Q: What does r2SCAN meta-GGA give for tetragonal YCoRhGe2 [I-4m2]?
A: The Co–Ge nearest-neighbor distance is 2.39 Å, the Rh–Ge nearest-neighbor distance is 2.39 Å and the Y–Ge nearest-neighbor distance is 3.17 Å.

Q: What does r2SCAN meta-GGA give for Sc4Rh2Zn [R-3m]?
A: The average Bader volume of Sc is 12.1 Å3, the average Bader volume of Rh is 32.5 Å3 and the average Bader volume of Zn is 19.7 Å3.

Q: What does r2SCAN meta-GGA give for monoclinic Hf3Zr2Pt2 [C2/m]?
A: The elastic tensor component C46 is -0.4 GPa.

Task: estimate the r2SCAN meta-GGA result for Ca4LaPd2 [P21/m].
Answer: average partial charge on calcium by Bader partitioning 1.06 e, average partial charge on lanthanum by Bader partitioning 0.96 e and average partial charge on palladium by Bader partitioning -2.61 e

Measurements on LaPt2Si (Cmcm) find a Debye temperature of 225 K (polycrystal, calorimetric, low-temperature specific heat).
Task: estimate the r2SCAN meta-GGA result for LaPt2Si [Cmcm] (remark: metallic, and in good metals electrons carry most of the heat).
Answer: B/G ratio 4.42, longitudinal sound velocity 3.88 km/s, sound velocity vT (shear mode) 1.62 km/s, mean sound velocity vm 1.83 km/s, θD 201 K and lower limit of lattice thermal conductivity 0.54 W m-1 K-1

Q: What does r2SCAN+U give for tetragonal LiBiCu2F8 [I422]?
A: The distance to the convex hull is 31 meV/atom, the D_calc is 5.62 g cm⁻³ and the DFT+SOC formation energy is -2.264 eV atom⁻¹.

Task: estimate the r2SCAN meta-GGA result for orthorhombic Pb2O3 [Pnma].
Answer: elastic tensor component C44 44.4 GPa, elastic tensor component C55 50.4 GPa and elastic tensor component C66 59.7 GPa

Q: What does r2SCAN meta-GGA give for orthorhombic Ca2NbO3N [Cmc21]?
A: The bulk modulus is 107 GPa.

Task: estimate the r2SCAN meta-GGA result for V4MoFe3 [Pmmm].
Answer: resistivity–mean free path product along the worst axis 10.2 ×10⁻¹⁶ Ω m² and current spin polarization -6 %

Task: estimate the r2SCAN meta-GGA result for tetragonal ordered Rb0.5K0.5AlSn [P4mm].
Answer: unscreened Drude plasma frequency ħω_p 2.77 eV, minimum unscreened plasma energy over polarizations 0.23 eV, lowest plasmon excitation energy 10.35 eV, solar absorptance at zero transmittance 57 %, daylight transmittance of a 10 nm film 20 % and width of the photon-energy range with hyperbolic dispersion 0.41 eV

Q: What does r2SCAN meta-GGA give for ScRh2Ga3 [Cmcm]?
A: The average partial charge on scandium by Bader partitioning is 1.59 e, the average partial charge on rhodium by Bader partitioning is -1.02 e and the average partial charge on gallium by Bader partitioning is 0.15 e.

Task: estimate the r2SCAN+rVV10 result for tetragonal Y4CSb2 [I4/mmm].
Answer: elastic tensor component C11 148 GPa, elastic tensor component C12 16.5 GPa, elastic tensor component C13 50.4 GPa, elastic tensor component C33 151 GPa, elastic tensor component C44 20.8 GPa and elastic tensor component C66 46.7 GPa

Task: estimate the r2SCAN+rVV10 result for RbPbBr2Cl [I4/mcm].
Answer: energy separation ΔE to the next valence band 1.59 eV

Q: What does r2SCAN meta-GGA give for orthorhombic MnFe [Pmmn]?
A: The unscreened Drude plasma frequency ħω_p is 3.70 eV, the minimum unscreened plasma energy over polarizations is 1.74 eV, the lowest plasmon excitation energy is 15.24 eV, the plasmonic quality factor −ε1/ε2 at 633 nm is 0.03, the solar absorptance at zero transmittance is 42 % and the daylight transmittance of a 10 nm film is 18 %.

Q: What does r2SCAN shifted to the HSE06 gap give for triclinic CaBi7Ti6O24 [P1]?
A: The real part of the refractive index at 589 nm with the electric field 45° off the b axis is 2.56, the index of refraction at 589 nm for light polarized 35° from the c-axis is 2.61 and the index of refraction at 589 nm along a principal axis tilted 35° from a is 2.74.

Q: What does r2SCAN+rVV10 give for triclinic C2H4Cl2Pt [P-1]?
A: The number of electrons in occupied 5d states per Pt atom is 8.4, the centroid of the occupied Pt 5d PDOS (E_VBM = 0) is -2.09 eV, the number of electrons in occupied 2p states per C atom is 3.2, the number of electrons in occupied 1s states per H atom is 0.7, the centroid of the occupied H 1s PDOS (E_VBM = 0) is -5.83 eV and the number of electrons in occupied 3p states per Cl atom is 5.4.

Q: What does r2SCAN meta-GGA give for hexagonal Fe7C3 [P63mc]?
A: The Fe–C nearest-neighbor distance is 1.93 Å.

Q: What does r2SCAN meta-GGA give for orthorhombic Zr4IrC2 [Cmcm]?
A: The lightness in the CIE L*a*b* color space is 74, the CIELAB a* (+ red, − green) is 3, the CIELAB b* is 5 and the CIE 1976 a,b chroma is 6.

Task: estimate the r2SCAN meta-GGA result for orthorhombic Y2Ir3Ge5 [Ibam].
Answer: cell volume per atom 17.9 Å3/atom

Task: estimate the r2SCAN+rVV10 result for monoclinic ScNpCl6 [C2/m].
Answer: magnitude of the Np spin magnetic moment with spin-orbit coupling 3.53 Bohr magnetons and total spin moment (SOC included) 3.88 μB per formula unit

Task: estimate the r2SCAN with spin–orbit coupling result for C12H8N6 [P21/c].
Answer: spin splitting of the valence band 0.00 meV, valence-band linear Rashba/Dresselhaus spin-splitting coefficient 0.00 eV Å, CB spin splitting 0.00 meV and conduction-band spin-splitting coefficient α 0.00 eV Å

Q: What does r2SCAN meta-GGA give for orthorhombic RbEr2Cu3S5 [Cmcm]?
A: The number of electrons in occupied 4p states per Rb atom is 6.0, the centroid of the occupied Rb 4p PDOS (E_VBM = 0) is -11.04 eV, the number of electrons in occupied 5d states per Er atom is 2.0, the number of electrons in occupied 3d states per Cu atom is 9.7, the centroid of the occupied Cu 3d PDOS (E_VBM = 0) is -1.95 eV and the number of electrons in occupied 3p states per S atom is 4.9.

Q: What does r2SCAN meta-GGA give for rhombohedral Sr4Ag2Zn [R-3m]?
A: The reflectance at 450 nm is 40 %, the reflectance at 550 nm is 53 %, the reflectance at 633 nm is 70 % and the reflectance at 650 nm is 72 %.

Task: estimate the r2SCAN meta-GGA result for orthorhombic YZrCu [Cmcm].
Answer: modulus of rigidity 40.0 GPa, elastic modulus 103 GPa, Poisson ratio 0.28, D_calc 6.19 g cm⁻³, bulk modulus 79.3 GPa and Ranganathan–Ostoja-Starzewski anisotropy index 0.05